Calculated properties

- Tl₃InCl₆ in P1̄: PBEsol, harmonic lowest optical phonon at Γ (negative if imaginary) by PBEsol 19 cm⁻¹, highest phonon at Γ without the LO shift by PBEsol 258 cm⁻¹, lowest phonon among the waves that double the cell (negative if imaginary) by PBEsol -13 cm⁻¹, most imaginary phonon (negative, or 0 if there is none) by PBEsol -13 cm⁻¹, top of the phonon spectrum by PBEsol 270 cm⁻¹
- yttrium(III) oxide in R3̄c: PBEsol, harmonic lowest optical phonon at Γ (negative if imaginary) by PBEsol 151 cm⁻¹, highest phonon at Γ without the LO shift by PBEsol 578 cm⁻¹, lowest phonon among the waves that double the cell (negative if imaginary) by PBEsol 91 cm⁻¹, most imaginary phonon (negative, or 0 if there is none) by PBEsol 0 cm⁻¹, top of the phonon spectrum by PBEsol 613 cm⁻¹, mean phonon frequency by PBEsol 307 cm⁻¹; vs experiment: Y2O3 (Ia-3): highest zone-centre phonon = 592 cm⁻¹ (powder, Raman)
- Sr₂LuSbO₆ in Fm3̄m: PBEsol, harmonic lowest optical phonon at Γ (negative if imaginary) by PBEsol -170 cm⁻¹, highest phonon at Γ without the LO shift by PBEsol 802 cm⁻¹, lowest phonon among the waves that double the cell (negative if imaginary) by PBEsol -157 cm⁻¹, most imaginary phonon (negative, or 0 if there is none) by PBEsol -170 cm⁻¹, top of the phonon spectrum by PBEsol 803 cm⁻¹, frequency of the octahedra's tilt (negative if imaginary) by PBEsol -170 cm⁻¹
- TlScAlF7 in Pm, element: Tl: PBEsol, harmonic lowest optical phonon at Γ (negative if imaginary) by PBEsol 23 cm⁻¹, highest phonon at Γ without the LO shift by PBEsol 631 cm⁻¹, lowest phonon among the waves that double the cell (negative if imaginary) by PBEsol 14 cm⁻¹, most imaginary phonon (negative, or 0 if there is none) by PBEsol 0 cm⁻¹, top of the phonon spectrum by PBEsol 691 cm⁻¹, mean phonon frequency by PBEsol 280 cm⁻¹
- LaInBr4 in I41/amd: PBEsol, harmonic lowest optical phonon at Γ (negative if imaginary) by PBEsol 41 cm⁻¹, highest phonon at Γ without the LO shift by PBEsol 150 cm⁻¹, lowest phonon among the waves that double the cell (negative if imaginary) by PBEsol 27 cm⁻¹, most imaginary phonon (negative, or 0 if there is none) by PBEsol 0 cm⁻¹, top of the phonon spectrum by PBEsol 162 cm⁻¹, mean phonon frequency by PBEsol 87 cm⁻¹
- La₂ThO₅ in R3̄m, element: Th: PBEsol, harmonic lowest optical phonon at Γ (negative if imaginary) by PBEsol 86 cm⁻¹, highest phonon at Γ without the LO shift by PBEsol 533 cm⁻¹, lowest phonon among the waves that double the cell (negative if imaginary) by PBEsol 43 cm⁻¹, most imaginary phonon (negative, or 0 if there is none) by PBEsol 0 cm⁻¹, top of the phonon spectrum by PBEsol 572 cm⁻¹, mean phonon frequency by PBEsol 273 cm⁻¹
- Ra2CaMoO6 in Fm-3m: PBEsol, harmonic lowest optical phonon at Γ (negative if imaginary) by PBEsol 61 cm⁻¹, highest phonon at Γ without the LO shift by PBEsol 779 cm⁻¹, lowest phonon among the waves that double the cell (negative if imaginary) by PBEsol 59 cm⁻¹, most imaginary phonon (negative, or 0 if there is none) by PBEsol 0 cm⁻¹, top of the phonon spectrum by PBEsol 779 cm⁻¹, mean phonon frequency by PBEsol 282 cm⁻¹
- Na4BaO3 in I-4m2: PBEsol, harmonic lowest optical phonon at Γ (negative if imaginary) by PBEsol 67 cm⁻¹, highest phonon at Γ without the LO shift by PBEsol 414 cm⁻¹, lowest phonon among the waves that double the cell (negative if imaginary) by PBEsol 31 cm⁻¹, most imaginary phonon (negative, or 0 if there is none) by PBEsol 0 cm⁻¹, top of the phonon spectrum by PBEsol 434 cm⁻¹, mean phonon frequency by PBEsol 221 cm⁻¹
- Rb₂Ni₃O₄ in R3̄m, element: Ni: PBEsol, harmonic lowest optical phonon at Γ (negative if imaginary) by PBEsol 74 cm⁻¹, highest phonon at Γ without the LO shift by PBEsol 643 cm⁻¹, lowest phonon among the waves that double the cell (negative if imaginary) by PBEsol 28 cm⁻¹, most imaginary phonon (negative, or 0 if there is none) by PBEsol 0 cm⁻¹, top of the phonon spectrum by PBEsol 643 cm⁻¹, mean phonon frequency by PBEsol 302 cm⁻¹
- ScCo₃B₂ in P6/mmm: PBEsol, harmonic lowest optical phonon at Γ (negative if imaginary) by PBEsol 163 cm⁻¹, highest phonon at Γ without the LO shift by PBEsol 688 cm⁻¹, lowest phonon among the waves that double the cell (negative if imaginary) by PBEsol -57 cm⁻¹, most imaginary phonon (negative, or 0 if there is none) by PBEsol -57 cm⁻¹, top of the phonon spectrum by PBEsol 726 cm⁻¹
- TmPt₄Hg in F4̄3m: PBEsol, harmonic lowest optical phonon at Γ (negative if imaginary) by PBEsol 8 cm⁻¹, highest phonon at Γ without the LO shift by PBEsol 258 cm⁻¹, lowest phonon among the waves that double the cell (negative if imaginary) by PBEsol -16 cm⁻¹, most imaginary phonon (negative, or 0 if there is none) by PBEsol -16 cm⁻¹, top of the phonon spectrum by PBEsol 258 cm⁻¹
- RbLuF4 in R-3m: PBEsol, harmonic lowest optical phonon at Γ (negative if imaginary) by PBEsol 61 cm⁻¹, highest phonon at Γ without the LO shift by PBEsol 464 cm⁻¹, lowest phonon among the waves that double the cell (negative if imaginary) by PBEsol 35 cm⁻¹, most imaginary phonon (negative, or 0 if there is none) by PBEsol 0 cm⁻¹, top of the phonon spectrum by PBEsol 481 cm⁻¹, mean phonon frequency by PBEsol 211 cm⁻¹
- Ba₂YO₂(AsO₄) in Amm2: PBEsol, harmonic lowest optical phonon at Γ (negative if imaginary) by PBEsol 59 cm⁻¹, highest phonon at Γ without the LO shift by PBEsol 798 cm⁻¹, lowest phonon among the waves that double the cell (negative if imaginary) by PBEsol -53 cm⁻¹, most imaginary phonon (negative, or 0 if there is none) by PBEsol -53 cm⁻¹, top of the phonon spectrum by PBEsol 847 cm⁻¹
- RaBa₃Ta₂O₉ in P3̄m1: PBEsol, harmonic lowest optical phonon at Γ (negative if imaginary) by PBEsol -115 cm⁻¹, highest phonon at Γ without the LO shift by PBEsol 811 cm⁻¹, lowest phonon among the waves that double the cell (negative if imaginary) by PBEsol -113 cm⁻¹, most imaginary phonon (negative, or 0 if there is none) by PBEsol -115 cm⁻¹, top of the phonon spectrum by PBEsol 820 cm⁻¹
- magnesium tetrahydroaluminate in P1: PBEsol, harmonic lowest optical phonon at Γ (negative if imaginary) by PBEsol 141 cm⁻¹, highest phonon at Γ without the LO shift by PBEsol 1719 cm⁻¹, lowest phonon among the waves that double the cell (negative if imaginary) by PBEsol 46 cm⁻¹, top of the phonon spectrum by PBEsol 1747 cm⁻¹, mean phonon frequency by PBEsol 833 cm⁻¹, ratio of the lowest phonon gap's upper edge to its lower (1 if there is no gap) by PBEsol 1.08
- Li₁₀Ca₂O₇ in P3̄m1: PBEsol, harmonic lowest optical phonon at Γ (negative if imaginary) by PBEsol 95 cm⁻¹, highest phonon at Γ without the LO shift by PBEsol 697 cm⁻¹, lowest phonon among the waves that double the cell (negative if imaginary) by PBEsol 46 cm⁻¹, most imaginary phonon (negative, or 0 if there is none) by PBEsol 0 cm⁻¹, top of the phonon spectrum by PBEsol 708 cm⁻¹, mean phonon frequency by PBEsol 394 cm⁻¹
- RbBF4 in R3m: PBEsol, harmonic lowest optical phonon at Γ (negative if imaginary) by PBEsol 48 cm⁻¹, highest phonon at Γ without the LO shift by PBEsol 1045 cm⁻¹, lowest phonon among the waves that double the cell (negative if imaginary) by PBEsol -12 cm⁻¹, top of the phonon spectrum by PBEsol 1125 cm⁻¹
- silver copper selenide in P2₁2₁2₁: PBEsol, harmonic lowest optical phonon at Γ (negative if imaginary) by PBEsol 30 cm⁻¹, highest phonon at Γ without the LO shift by PBEsol 234 cm⁻¹, lowest phonon among the waves that double the cell (negative if imaginary) by PBEsol 24 cm⁻¹, top of the phonon spectrum by PBEsol 243 cm⁻¹, mean phonon frequency by PBEsol 120 cm⁻¹, ratio of the lowest phonon gap's upper edge to its lower (1 if there is no gap) by PBEsol 1
- NaCuS in P63/mmc: PBEsol, harmonic lowest optical phonon at Γ (negative if imaginary) by PBEsol 62 cm⁻¹, highest phonon at Γ without the LO shift by PBEsol 283 cm⁻¹, lowest phonon among the waves that double the cell (negative if imaginary) by PBEsol 41 cm⁻¹, most imaginary phonon (negative, or 0 if there is none) by PBEsol 0 cm⁻¹, top of the phonon spectrum by PBEsol 352 cm⁻¹, mean phonon frequency by PBEsol 174 cm⁻¹
- Li₂SnSe₃ in P3̄1m: PBEsol, harmonic lowest optical phonon at Γ (negative if imaginary) by PBEsol 64 cm⁻¹, highest phonon at Γ without the LO shift by PBEsol 329 cm⁻¹, lowest phonon among the waves that double the cell (negative if imaginary) by PBEsol 32 cm⁻¹, most imaginary phonon (negative, or 0 if there is none) by PBEsol 0 cm⁻¹, top of the phonon spectrum by PBEsol 348 cm⁻¹, mean phonon frequency by PBEsol 158 cm⁻¹
- thorium oxydifluoride in P2₁/m, element: Th: PBEsol, harmonic lowest optical phonon at Γ (negative if imaginary) by PBEsol 102 cm⁻¹, highest phonon at Γ without the LO shift by PBEsol 565 cm⁻¹, lowest phonon among the waves that double the cell (negative if imaginary) by PBEsol 28 cm⁻¹, most imaginary phonon (negative, or 0 if there is none) by PBEsol 0 cm⁻¹, top of the phonon spectrum by PBEsol 632 cm⁻¹, mean phonon frequency by PBEsol 270 cm⁻¹
- La₂U₂O₉ in P3̄m1: PBEsol, harmonic lowest optical phonon at Γ (negative if imaginary) by PBEsol 56 cm⁻¹, highest phonon at Γ without the LO shift by PBEsol 737 cm⁻¹, lowest phonon among the waves that double the cell (negative if imaginary) by PBEsol 31 cm⁻¹, most imaginary phonon (negative, or 0 if there is none) by PBEsol 0 cm⁻¹, top of the phonon spectrum by PBEsol 789 cm⁻¹, mean phonon frequency by PBEsol 307 cm⁻¹
- rhombohedral barium titanium oxide in R3m: PBEsol, harmonic lowest optical phonon at Γ (negative if imaginary) by PBEsol 164 cm⁻¹, highest phonon at Γ without the LO shift by PBEsol 517 cm⁻¹, lowest phonon among the waves that double the cell (negative if imaginary) by PBEsol 101 cm⁻¹, most imaginary phonon (negative, or 0 if there is none) by PBEsol 0 cm⁻¹, top of the phonon spectrum by PBEsol 769 cm⁻¹, mean phonon frequency by PBEsol 312 cm⁻¹; vs experiment: highest zone-centre phonon = 522 cm⁻¹ (single crystal, Raman scattering)
- BaAg₂SnS₄ in I222, element: Ba: PBEsol, harmonic lowest optical phonon at Γ (negative if imaginary) by PBEsol 43 cm⁻¹, highest phonon at Γ without the LO shift by PBEsol 341 cm⁻¹, lowest phonon among the waves that double the cell (negative if imaginary) by PBEsol 33 cm⁻¹, top of the phonon spectrum by PBEsol 345 cm⁻¹, mean phonon frequency by PBEsol 155 cm⁻¹, ratio of the lowest phonon gap's upper edge to its lower (1 if there is no gap) by PBEsol 1.17
- TlSe-type thallium indium telluride, element: Tl: PBEsol, harmonic lowest optical phonon at Γ (negative if imaginary) by PBEsol 23 cm⁻¹, highest phonon at Γ without the LO shift by PBEsol 182 cm⁻¹, lowest phonon among the waves that double the cell (negative if imaginary) by PBEsol 17 cm⁻¹, most imaginary phonon (negative, or 0 if there is none) by PBEsol 0 cm⁻¹, top of the phonon spectrum by PBEsol 182 cm⁻¹, mean phonon frequency by PBEsol 80 cm⁻¹
- RbAu₃Se₂ in P3̄m1, element: Rb: PBEsol, harmonic lowest optical phonon at Γ (negative if imaginary) by PBEsol 36 cm⁻¹, highest phonon at Γ without the LO shift by PBEsol 246 cm⁻¹, lowest phonon among the waves that double the cell (negative if imaginary) by PBEsol 21 cm⁻¹, most imaginary phonon (negative, or 0 if there is none) by PBEsol 0 cm⁻¹, top of the phonon spectrum by PBEsol 250 cm⁻¹, mean phonon frequency by PBEsol 96 cm⁻¹
- Os2SiB2 in I4/mmm: PBEsol, harmonic lowest optical phonon at Γ (negative if imaginary) by PBEsol 151 cm⁻¹, highest phonon at Γ without the LO shift by PBEsol 739 cm⁻¹, lowest phonon among the waves that double the cell (negative if imaginary) by PBEsol 96 cm⁻¹, most imaginary phonon (negative, or 0 if there is none) by PBEsol 0 cm⁻¹, top of the phonon spectrum by PBEsol 762 cm⁻¹, mean phonon frequency by PBEsol 371 cm⁻¹
- Tl₂CdF₄ in I4/mmm: PBEsol, harmonic lowest optical phonon at Γ (negative if imaginary) by PBEsol 36 cm⁻¹, highest phonon at Γ without the LO shift by PBEsol 367 cm⁻¹, lowest phonon among the waves that double the cell (negative if imaginary) by PBEsol 23 cm⁻¹, most imaginary phonon (negative, or 0 if there is none) by PBEsol 0 cm⁻¹, top of the phonon spectrum by PBEsol 367 cm⁻¹, mean phonon frequency by PBEsol 165 cm⁻¹
- LiNdSe₂ in R3̄m, element: Li: PBEsol, harmonic lowest optical phonon at Γ (negative if imaginary) by PBEsol 114 cm⁻¹, highest phonon at Γ without the LO shift by PBEsol 244 cm⁻¹, lowest phonon among the waves that double the cell (negative if imaginary) by PBEsol 32 cm⁻¹, most imaginary phonon (negative, or 0 if there is none) by PBEsol 0 cm⁻¹, top of the phonon spectrum by PBEsol 296 cm⁻¹, mean phonon frequency by PBEsol 136 cm⁻¹
- calcium perchlorate in I4̄: PBEsol, harmonic lowest optical phonon at Γ (negative if imaginary) by PBEsol 111 cm⁻¹, highest phonon at Γ without the LO shift by PBEsol 1126 cm⁻¹, lowest phonon among the waves that double the cell (negative if imaginary) by PBEsol 41 cm⁻¹, most imaginary phonon (negative, or 0 if there is none) by PBEsol 0 cm⁻¹, top of the phonon spectrum by PBEsol 1184 cm⁻¹, mean phonon frequency by PBEsol 481 cm⁻¹
- RbInSn₂Se₆ in P1, element: Rb: PBEsol, harmonic lowest optical phonon at Γ (negative if imaginary) by PBEsol 34 cm⁻¹, highest phonon at Γ without the LO shift by PBEsol 240 cm⁻¹, lowest phonon among the waves that double the cell (negative if imaginary) by PBEsol 18 cm⁻¹, top of the phonon spectrum by PBEsol 250 cm⁻¹, mean phonon frequency by PBEsol 118 cm⁻¹, ratio of the lowest phonon gap's upper edge to its lower (1 if there is no gap) by PBEsol 1.59
- K2Sr(OH)2Se·6H2O in P4mm: PBEsol, harmonic lowest optical phonon at Γ (negative if imaginary) by PBEsol 34 cm⁻¹, highest phonon at Γ without the LO shift by PBEsol 3697 cm⁻¹, lowest phonon among the waves that double the cell (negative if imaginary) by PBEsol -29 cm⁻¹, most imaginary phonon (negative, or 0 if there is none) by PBEsol -29 cm⁻¹, top of the phonon spectrum by PBEsol 3698 cm⁻¹